{"formula": "InAl2As3", "sg": "P3m1, trigonal", "case": "lattice parameters set to InAl2Sb3 values", "xc": "DFT-PBE", "remark": "doubtful", "elastic constant C44 [GPa]": 22.15, "Poisson's ratio (Hill average)": 0.028, "longitudinal speed of sound in a polycrystal [km/s]": 3.625, "transverse speed of sound in a polycrystal [km/s]": 2.527, "elastic Debye temperature [K]": 256.9}
{"formula": "La3Al", "sg": "Pm-3m", "xc": "DFT-r2SCAN", "elastic constant C44 [GPa]": 24.70, "Poisson's ratio (Hill average)": 0.276, "longitudinal speed of sound in a polycrystal [km/s]": 3.333, "transverse speed of sound in a polycrystal [km/s]": 1.854, "elastic Debye temperature [K]": 195.6, "observed": "Debye temperature 160 K (single crystal, calorimetric, T^3 term of the low-temperature heat capacity in 5 T)"}
{"formula": "Hg3S2Se", "sg": "I-4m2, tetragonal", "xc": "DFT-PBEsol", "remark": "doubtful", "elastic constant C44 [GPa]": 21.57, "Poisson's ratio (Hill average)": 0.386, "longitudinal speed of sound in a polycrystal [km/s]": 3.128, "transverse speed of sound in a polycrystal [km/s]": 1.347, "elastic Debye temperature [K]": 151.8}
{"formula": "B2 AuZn", "xc": "DFT-PBEsol", "elastic constant C44 [GPa]": 58.91, "Poisson's ratio (Hill average)": 0.433, "observed": "C44 54.52 GPa (single crystal, ultrasonic pulse echo)"}